compound & space group & system & functional & calculated VBM–CBM gap [eV] & experiment \\
\hline
HfAl2PbO6 & Amm2 & - & r2SCAN+rVV10 & 3.9 & - \\
NiCoV2Si2 & P-4m2 & ε_biax = +1% in the (001) plane & revTPSS & 0.0 & - \\
In2AuNi5 & I4/mmm & - & HISS & 0.0 & - \\
PbTa3 & I-42m & -4.5% biaxial (110) strain at constant perpendicular cell length & hybrid DFT (HSE06) & 0.0 & unstrained PbTa3 (Pm-3n): band gap = 0 eV (a metal, no gap) \\
SnFBr & C2/m & - & DD-PBE0 & 3.5 & - \\
Gd3Ni3AlGa2 & Amm2 & - & DFT (r2SCAN) & 0.0 & - \\
Ru2DyBP & Cmcm & ε_biax = -1.5% in the (001) plane & hybrid DFT (HSE06) & 0.0 & - \\
GaCoRuTa & P-42m & - & SOGGA & 0.0 & - \\
1T-HfS2 & - & +2% [0001] uniaxial strain, lateral dimensions fixed & HSE12 & 2.2 & unstrained HfS2 (1T layered, P-3m1): band gap = 2.0 eV \\
Sn2Ni & I4/mcm & - & BEEF-vdW & 0.0 & - \\
RhCaSe3 & Cmcm & - & r2SCAN-L & 0.0 & - \\
C30H12O4 & P-1 & 2 GPa & r2SCAN+D3(BJ) & 1.4 & C30H12O4 (P-1): optical gap = 2.2 eV (film, UV-vis absorption onset) \\
SnTe & Pnma & +1% [010] uniaxial strain, lateral dimensions fixed & hybrid DFT (HSE06) & 0.6 & unstrained SnTe (NaCl type, Fm-3m): band gap = 0.18 eV (300 K) \\
BiAt3 & R-3 & - & r2SCAN+D3(BJ) & 2.1 & - \\
Cd5S3SeTe & R3m & 4 GPa & DFT (r2SCAN) & 0.0 & - \\
Cd2CuSrF8 & Cmmm & - & vdW-DF2 & 0.3 & - \\